Computed values

monoclinic ordered Cs0.5Rb0.5I4 (Pc) by PBE → unit-cell edge length a 10.73 Å, lattice parameter b 9.134 Å, length of lattice vector c 11.51 Å, density 3.940 g/cc, average nearest-neighbor distance ⟨d_NN⟩ 3.104 Å, ∠(a, c) of the conventional cell 112.8 deg
trigonal ordered AlP0.5As0.5 (P3m1), uniaxial strain ∥ [0001]: -2% by PBEsol → unit-cell edge length a 3.951 Å, length of lattice vector c 6.331 Å, density 3.102 g/cc, average nearest-neighbor distance ⟨d_NN⟩ 2.382 Å, distance from aluminum to the closest atom in its first coordination shell 2.356 Å, largest Al–ligand distance in the first coordination shell 2.439 Å
PdAg3Au2Sn2 (Pm), -0.5% biaxial strain in the (010) plane by PBE → unit-cell edge length a 5.147 Å, lattice parameter b 4.833 Å, length of lattice vector c 6.040 Å, density 11.73 g/cc, average nearest-neighbor distance ⟨d_NN⟩ 2.921 Å, distance from silver to the closest atom in its first coordination shell 2.893 Å
rhombohedral PdAuAgIn (R-3m) by PBE → unit-cell edge length a 4.664 Å, length of lattice vector c 22.94 Å, density 12.13 g/cc, average nearest-neighbor distance ⟨d_NN⟩ 2.850 Å
cubic Mn3Pd4O6F6 (I-43m) by PBE+U → unit-cell edge length a 8.365 Å
hexagonal SnMoS4 (P-6m2) by rev-vdW-DF2 → unit-cell edge length a 3.386 Å, length of lattice vector c 12.07 Å, density 4.750 g/cc, average nearest-neighbor distance ⟨d_NN⟩ 2.512 Å
WCrO6 (P21/m), +2% biaxial strain in the (001) plane by rev-vdW-DF2 → unit-cell edge length a 3.974 Å, lattice parameter b 3.693 Å, length of lattice vector c 13.46 Å, density 5.579 g/cc, average nearest-neighbor distance ⟨d_NN⟩ 1.733 Å, distance from oxygen to the closest atom in its first coordination shell 1.587 Å
tetragonal TaRuCo2 (P4/mmm) by PBE → unit-cell edge length a 3.739 Å, length of lattice vector c 3.715 Å, density 12.79 g/cc, average nearest-neighbor distance ⟨d_NN⟩ 2.635 Å
Pb2BrI3 (P3m1) by PBE+D3(BJ) → unit-cell edge length a 4.523 Å, length of lattice vector c 13.63 Å, density 6.016 g/cc, average nearest-neighbor distance ⟨d_NN⟩ 3.178 Å
NiAs-type TiSb (P6_3/mmc) by PBE → unit-cell edge length a 4.051 Å, length of lattice vector c 6.247 Å, density 6.345 g/cc, average nearest-neighbor distance ⟨d_NN⟩ 2.812 Å [expt.: a = 4.103, c = 6.284 Å (diffraction)]
orthorhombic GaAlNP (Pmm2), -1% (001) biaxial strain by PBEsol → unit-cell edge length a 3.453 Å, lattice parameter b 3.495 Å, length of lattice vector c 4.951 Å, density 3.938 g/cc, average nearest-neighbor distance ⟨d_NN⟩ 2.056 Å, distance from gallium to the closest atom in its first coordination shell 2.052 Å
tetragonal ordered InCl0.75Br0.25 (P4/mmm) by PBEsol → unit-cell edge length a 3.774 Å, length of lattice vector c 15.02 Å, density 5.012 g/cc, average nearest-neighbor distance ⟨d_NN⟩ 3.250 Å, distance from indium to the closest atom in its first coordination shell 3.236 Å, largest In–ligand distance in the first coordination shell 4.001 Å